According to r2SCAN, double perovskite Ba2FeMoO6 ((110) in-plane biaxial strain of -2.4%) has an average DOS within approximately ±0.2 eV of the Fermi level of 0.171 states/eV per atom, a spin polarisation in the vicinity of the Fermi level of -100 %, a largest local magnetic moment (spin contribution) of 3.883 Bohr magnetons and an average in-plane normal stress (+ tensile, − compressive) of -8.269 GPa. Experiment gives unstrained Ba2FeMoO6 (Fm-3m) an ordered moment of 4.1 μB (for Fe, 10 K, neutron powder diffraction).
According to MACE-MPA-0 (machine-learned potential), Nb4VCo5 [P4/mmm] has a V/N of 13.8 Å³/atom.
According to HSE06+D3(BJ), Ti2SiBiTe2 [P-4m2] has a lowest ω_opt(Γ) (< 0 if imaginary) of 78.04 1/cm.
At the mBEEF level, U2RuGa8 [P4/mmm] (uniaxial strain ∥ [001]: +2.4%) (remark: not the ground state) shows an average DOS within approximately ±0.4 eV of the Fermi level of 0.789 states/eV per atom, a spin polarisation in the vicinity of the Fermi level of 36.47 % and a largest local magnetic moment (spin contribution) of 2.107 Bohr magnetons.
According to LDA, Ca2Co2CuO5 [Amm2] (+2% biaxial strain in the (001) plane) (remark: doubtful: the result may owe much to the strain of another method's geometry) has an average DOS within approximately ±0.2 eV of the Fermi level of 0.766 states/eV per atom, a spin polarisation in the vicinity of the Fermi level of -64.54 % and a largest local magnetic moment (spin contribution) of 1.699 Bohr magnetons.
According to WC, Hg2PbBi5 [Cm] (+0.8% biaxial strain in the (010) plane) has an average DOS within approximately ±0.2 eV of the Fermi level of 0.475 states/eV per atom.
At the sX-LDA level, W2MoS5Te [P3m1] shows a calculated band gap of 0.55 eV.
At the r2SCAN level, NbSe [P63/mmc] (with the lattice vectors of NbS) shows a θD from the mean sound velocity of 478.8 K.
At the PBEsol level, PbMg4S3Se2 [I4mm] shows a V/N of 21.4 Å³/atom.
At the PBEsol level, TaCo4Al5 [P4/mmm] shows an elastic constant C33 of 270.4 GPa, an elastic constant C44 of 146.3 GPa, a polycrystalline Poisson's ratio ν (Hill average) of 0.246, a polycrystalline longitudinal sound velocity of 6.719 km/s, a speed of sound (shear waves, polycrystal) of 3.902 km/s and a θD from the mean sound velocity of 559.2 K.
At the HSE06 level, TiTaSnS6 [Cm] (with the lattice vectors of HfTaSnS6) shows an average DOS within approximately ±0.2 eV of the Fermi level of 0.220 states/eV per atom.
At the r2SCAN level, BaTeH6 [C2] shows a heat of formation of 0.15 eV/atom.
At the r2SCAN level, PbPtO3 [Cmcm] (with the lattice vectors of BaPtO3) shows a speed of sound (shear waves, polycrystal) of 1.950 km/s and a θD from the mean sound velocity of 269.8 K.
According to SevenNet-0 (machine-learned potential), TiMnInC [P63mc] (remark: without LO-TO splitting) has a highest optical phonon frequency at Γ of 509 1/cm.
At the PET-OMAD-S (machine-learned potential) level, Zr6PdSn [P3] shows an incompressibility of 105 GPa.
At the PET-OMat-S (machine-learned potential) level, RuCo4Ga3 [P4/mmm] shows an incompressibility of 181 GPa.